Computed values

Crystal  Space group  System  experimental value  Functional  Remark  Result
rock-salt ScS  Fm-3m  +3% biaxial strain in the (111) plane  unstrained ScS (Fm-3m): volume 17.23 Å³/atom (diffraction)  r2SCAN  -  V/N 18.2 Å³ per atom
tetragonal Al$_{2}$GaN$_{3}$  I4/mmm  [100] axis strained uniaxially by +3%  -  PET-OMat-S (machine-learned potential)  -  V/N 9.0 Å³ per atom
trigonal AlB$_{2}$N$_{2}$P  P3m1  +1.5% isotropic strain within the (0001) plane  -  PET-OMat-S (machine-learned potential)  -  elastic strain energy 5.907 meV/atom; direction-averaged in-plane stress σ$_{ip}$ (positive for tension) 6.363 GPa
hcp lanthanum  P6$_{3}$/mmc  (10$\bar{1}$0)-plane biaxial strain: -2.25%, cell clamped out of plane  -  r2SCAN  doubtful  average band velocity magnitude at E$_{F}$ 3.283 10⁵ m/s
hexagonal N$_{3}$VW$_{2}$  P$\bar{6}$m2  lattice fixed to that of Nb$_{2}$VN$_{3}$  -  PBEsol  -  300 K lattice-scattering resistivity along c 22.10 uOhm cm; λ 0.784; electron mean free path at 300 K 3.354 nm
Ta2MoCN2  #38  -  -  r2SCAN  -  B$_{0}$ 321 GPa
antifluorite lithium telluride  -  -  -  PBEsol  -  computed band gap E$_{g}$ 2.34 eV
L10 PtZn  P4/mmm  -  -  PBEsol  without LO-TO splitting  top zone-centre optical mode 206 cm^-1
B2 AuZn  Pm$\bar{3}$m  +0.8% isotropic strain within the (001) plane  -  PBEsol  doubtful  elastic strain energy -0.770 meV/atom
tetragonal C$_{2}$HfTa  P4/nmm  lattice fixed to that of HfZrC$_{2}$  -  WC  doubtful  density of states N(E) averaged over approximately E$_{F}$ ± 0.2 eV 0.292 states/eV per atom
tetragonal CuNb$_{2}$Ru  I4/mmm  -  -  PBEsol  -  mass per unit volume 9.757 g/cm^3; mean nearest-neighbour distance 2.744 angstrom; unit-cell parameter a 3.964 angstrom; unit-cell parameter c 7.591 angstrom; ⟨d$_{NN}$⟩ (Nb site, 12-fold coordination) 2.764 angstrom
Zr3Al  Pm-3m  -  -  PBE  -  density of states N(E) averaged over approximately E$_{F}$ ± 0.2 eV 0.701 states/eV per atom; average band velocity magnitude at E$_{F}$ 3.555 10⁵ m/s